Simulation summary

Crystal; Space group; System; Method; Calculated band gap E_g [eV]; experiment
rubidium beryllium chloride (RbBeCl₃); Cmc2₁; -; r²SCAN; 6.08; -
RbCaF3; P4/mbm; (101) surface, 14.5 Å film; r²SCAN; 6.36; bulk RbCaF3 (Pm-3m): band gap = 10.9 eV
Nb₄VMn₅ intermetallic; P4/mmm; -; HSE06; 0.00; -
Ga4TaNb3O16; C2; -; r²SCAN; 3.63; -
Ga₃P₂As; Cc; (010)-oriented surface, 11.7 Å slab; PBEsol; 0.94; -
Ir₃Rh₅ intermetallic; P4/mmm; (110)-oriented surface, 3.8 Å slab; r²SCAN; 0.00; -
platinum disulfide; P6₃mc; two-dimensional (2D) nanosheet, 4 ML; sX-LDA; 1.08; PtS2 (1T layered, P-3m1): band gap = 1.03 eV (few layers, film, 3.8 nm, 77 K, STS)
PbFCl-type bismuth oxybromide; -; -; evGW0@PBEsol; 3.32; band gap = 2.7 eV
Mg₄In₃Cd intermetallic; P4/mmm; -; vdW-DF-cx; 0.00; -
scandium indium nitride (Sc₂InN₃); Pmmn; (001)-oriented surface, 9.6 Å slab; PBEsol; 0.00; -
AgAl3; P4/nmm; (110) surface, 10.2 Å film; HSE06; 0.00; -
ordered LaGa₀.₅Al₂.₅; Amm2; (010)-oriented surface, 13.2 Å slab; HSEsol+SOC; 0.00; -
BaSbAs; P2₁/m; (010)-oriented surface, 8.5 Å slab; HSE06; 0.00; -
Heusler Ni₂MnIn; -; (110)-oriented surface, 6.3 Å slab; PBEsol; 0.00; -
Rb₂GeClI₂Br; Immm; -; evGW0@r2SCAN; 2.44; -
TaTi₂SiC₄; P3m1; (112̄0)-oriented surface, 4.9 Å slab; HSE06; 0.00; -